rhombohedral TiMg2GeO6 (No. 146); MACE-MPA-0 (machine-learned potential) (remark: without LO-TO splitting); highest optical phonon frequency at Γ 684 1/cm
tetragonal MnKNaF4 (No. 107); CHGNet 0.3.0+D3(BJ) (machine-learned potential) (remark: without LO-TO splitting); highest optical phonon frequency at Γ 414 1/cm
hexagonal yttrium nitride (No. 194); DFT-PBEsol (remark: without LO-TO splitting); highest optical phonon frequency at Γ 437 1/cm
CuPt-ordered GaInP2 (No. 160), ε_[0001] = +0.5%, uniaxial; GFN1-xTB (tight binding) (remark: without LO-TO splitting); highest optical phonon frequency at Γ 342 1/cm; vs experimental value: unstrained GaInP2 (alloy, F-43m): highest zone-centre phonon 372 cm⁻¹ (infrared transmission)
InGaAl2P4 (P-4m2); DFT (LDA) (remark: without LO-TO splitting); highest optical phonon frequency at Γ 460 1/cm
Hf4AlN3 (P63/mmc); MACE-MPA-0 (machine-learned potential) (remark: without LO-TO splitting); highest optical phonon frequency at Γ 477 1/cm
orthorhombic TaVCSn (No. 25); PET-MAD-S 1.6 (machine-learned potential) (remark: without LO-TO splitting); highest optical phonon frequency at Γ 699 1/cm
orthorhombic Ga2MgGeN4 (No. 25); PET-MAD-S 1.6 (machine-learned potential) (remark: without LO-TO splitting); highest optical phonon frequency at Γ 775 1/cm